{"formula": "alpha-CuGaO2", "xc": "r2SCAN", "cell parameter a [Å]": 2.966, "cell length c [Å]": 17.15, "ρ_calc [g/cc]": 6.302, "average nearest-neighbor distance [Å]": 1.884, "shortest Cu–X distance (X in the first shell) [Å]": 1.850, "longest Cu–neighbour distance in the first coordination sphere [Å]": 1.850, "lab value": "a = 3.028, c = 17.112 Å (diffraction), density 6.034 g/cm³ (X-ray)"}
{"formula": "Y6MoO12", "sg": "R-3", "case": "+1.5% shear strain between [11-20] and [1-100]", "xc": "HSE06", "calculated bandgap [eV]": 3.64}